| crystal | space group | case | method | remark | result | expt. |
|---|---|---|---|---|---|---|
| BaNiS3 | P63/mmc | - | PET-OMAD-S (machine-learned potential) | - | wavenumber of the lowest-lying optical phonon at the Brillouin zone centre (negative if imaginary) 37.36 cm⁻¹ | - |
| quartz (SiO₂) | P3₂21, trigonal | at 12 GPa | DFT (PBEsol) | - | wavenumber of the lowest-lying optical phonon at the Brillouin zone centre (negative if imaginary) 154.1 cm⁻¹; average lattice thermal conductivity at 300 K 13.67 W/mK; phonon thermal conductivity perpendicular to the c-axis at 300 K 9.281 W/mK; κL,c(300 K) 22.44 W/mK; mean phonon thermal conductivity κph at 300 K, excluding phonon-isotope scattering 13.72 W/mK | SiO2 (quartz, P3121) at ambient pressure: thermal conductivity = 7.6 W/(m K) (293 K), thermal conductivity = 6.69 W/(m K) (single crystal, in the basal plane, approximate value), thermal conductivity = 0.104 W/(cm K), or 10.4 W/(m K) (single crystal, along c, 300 K, recommended values, high purity) |
| monoclinic Rb₂Li₂SnO₄ | C2/m, monoclinic | - | MACE-MPA-0 (machine-learned potential) | - | wavenumber of the lowest-lying optical phonon at the Brillouin zone centre (negative if imaginary) 52.02 cm⁻¹ | - |
| cubic LiBa₂TiO₆ | Fm3̄m, cubic | - | SOGGA | doubtful | wavenumber of the lowest-lying optical phonon at the Brillouin zone centre (negative if imaginary) 115.6 cm⁻¹ | - |
| cubic Sr₆AlFeO₂ | Fm3̄m, cubic | - | DFT (PBEsol) | - | wavenumber of the lowest-lying optical phonon at the Brillouin zone centre (negative if imaginary) -36.09 cm⁻¹ | - |
| tetragonal CaAg₂S₄ | I4₁/a, tetragonal | - | DFT (PBEsol) | - | wavenumber of the lowest-lying optical phonon at the Brillouin zone centre (negative if imaginary) 69.10 cm⁻¹ | - |
| red ZnP₂ | - | +4.5% shear deformation between [001] and [100] | DFT (PBEsol) | - | wavenumber of the lowest-lying optical phonon at the Brillouin zone centre (negative if imaginary) 57.16 cm⁻¹; average high-frequency dielectric constant 10.38; n∞ (orientational average) 3.222 | unstrained ZnP2 (P41212): refractive index = 3.28 (single crystal, at 632.8 nm, in the basal plane, 293 K) |
| orthorhombic ThTeF₂ | Pmmn, orthorhombic | -2.4% [001] uniaxial strain | DFT (r2SCAN) | - | wavenumber of the lowest-lying optical phonon at the Brillouin zone centre (negative if imaginary) 65.56 cm⁻¹ | - |